Simulation summary

[HSEsol] Ga₂AlSb₃ (P3m1), (10-10) in-plane biaxial strain of +1%: calculated minimum direct energy gap = 0.811 eV
[PBE] YSc₂In₂N₅ (R-3m), (0001) in-plane biaxial strain of +1.6%: calculated energy band gap = 0.86 eV
[PBEsol] Zr₄S₅Se₃, 2D form, +1.6% in-plane biaxial strain: EA = 5.24 eV
[PBE0@PBE] SnGeO₂, 2D form: EA = 3.36 eV
[PET-OMat-S (machine-learned potential)] ReMnPt₄Ga₂ (R-3m): elastic constant C11 = 235.9 GPa, elastic constant C12 = 188.2 GPa, elastic constant C13 = 136.8 GPa, elastic constant C33 = 195.1 GPa, elastic constant C44 = 8.67 GPa
[r2SCAN+rVV10] GaVS₂Se₂ (Pm): electronic density of states near the Fermi level (within about 0.2 eV) = 0.403 states/eV per atom, spin polarization near the Fermi level = 41.81 %, maximum atom-resolved spin moment = 0.859 μ_B
[r²SCAN] PbSn₉ (C2): density of states at the Fermi level = 0.394 states/eV per atom
[PBEsol] face-centered cubic platinum: K_0 = 293 GPa; vs expt.: bulk modulus 282.7 GPa (fcc, 300 K)
[MACE-MPA-0 (machine-learned potential)] Sr₂TiRuO₆ (I4/m), (100) in-plane biaxial strain of -0.5%: mean atomic volume = 12.4 Å^3/atom
[PBEsol] PbSi3C2Ge2 (P3m1) (remark: doubtful: it includes the strain energy of another functional's geometry): formation energy per atom = 0.17 eV per atom
[r²SCAN] V₂MoO₆ (P4₂/mnm): electronic density of states near the Fermi level (within about 0.4 eV) = 0.414 states/eV per atom, spin polarization near the Fermi level = 53.67 %, maximum atom-resolved spin moment = 0.990 μ_B
[r²SCAN] Ta2AuPd (Pmmm): electronic density of states near the Fermi level (within about 0.2 eV) = 0.569 states/eV per atom, mean carrier speed at the Fermi energy = 5.809 10⁵ m/s
[r²SCAN] rock-salt mercury telluride (Fm-3m): mean atomic volume = 28.3 Å^3/atom; vs expt.: HgTe (F-43m): volume 34.01 Å³/atom (diffraction)
[r2SCAN+rVV10] manganese(II) chloride (MnCl₂) (P-3m1) (remark: not the ground state): maximum atom-resolved spin moment = 4.475 μ_B
[PBE0] Zn₃PbSSe₂Te (Pm): calculated minimum direct energy gap = 2.828 eV
[PBEsol] alpha-lithium aluminate: static dielectric constant = 11.2
[PBE+D3(BJ)] Sn2Pt2S7Se (P3m1): directionally averaged hole effective mass (harmonic mean) = 1.263 mₑ
[PET-OMAD-S (machine-learned potential)] Al₂NP (P-4m2), (110) in-plane biaxial strain of +0.8%: E_strain = 1.116 meV per atom, avg. in-plane stress (+ = tension) = 1.519 GPa
[SevenNet-l3i5 (machine-learned potential)] Sr₂NbRuO₆ (I4/m): formation energy per atom = -2.36 eV per atom
[r²SCAN] cubic perovskite BaNbO₃ (Pm-3m): mean atomic volume = 13.8 Å^3/atom; vs expt.: volume 13.18 Å³/atom (diffraction)
[PET-OMAD-S (machine-learned potential)] In₇AlN₈ (Pm), (001) in-plane biaxial strain of +1%: E_strain = 2.299 meV per atom, avg. in-plane stress (+ = tension) = 2.470 GPa
[PBEsol] Au₂O₃Cl (R-3m): mean atomic volume = 16.1 Å^3/atom
[r²SCAN] SnGe (Pmma), +2.25% shear strain between [100] and [010] (remark: without LO-TO splitting): highest-frequency Γ mode without LO–TO splitting = 239 cm⁻¹
[PBEsol] delafossite PtCoO₂: mean atomic volume = 10.1 Å^3/atom